Simulation summary

Within PBE, the (010) surface of Mo2C in Pbcn (9.1 Å film) is found to have a mean NN distance of 2.081 Å, a film thickness (nucleus to nucleus) of 7.659 Å and a closest atom–atom distance of 2.031 Å.

Within PBEsol, a (112̄0)-oriented Al1 As1 In4 P4 surface in #160 (film thickness 8.3 Å) is found to have a computed band gap of 1.3 eV.

Within PBEsol, As1 Ga1 P1 Tl1 in #160 is found to have a formation energy from the elements of -0.1 eV per atom.

The (100) surface of RuC2 in Pmmn (5.1 Å film) was studied in PBEsol (remark: doubtful: the cells may differ in a second way, such as a distortion that only some of them made, so their differences needn't come from the stated change), where its vacuum work function equals 4.7 eV.

Within LDA, Pb1 Se1 Sn1 Te1 in #160 is found to have a computed largest eigenvalue gap in the neighborhood of the Fermi level of 0.386 eV and a computed energy gap between occupied and unoccupied states of 0.386 eV.

a (0001)-oriented A-gadolinia surface (film thickness 17.9 Å) was studied in rigid-ion Morse (force field), where its specific surface energy equals 0.6 J/m^2.

O4 Ti1 Zr1 in #14 was studied in r2SCAN (remark: doubtful: it includes the strain energy of another functional's geometry), where its formation energy from the elements equals -3.5 eV per atom. Experimentally, O4 Ti1 Zr1 (alloy, Pbcn) has a formation enthalpy of -2024 kJ/mol (298.15 K, oxide-melt solution calorimetry).

C3 Nb1 Ta1 Ti1 in #107 was studied in PBEsol, where its wavenumber of the lowest-lying optical phonon at the Brillouin zone centre (negative if imaginary) equals 165.0 1/cm.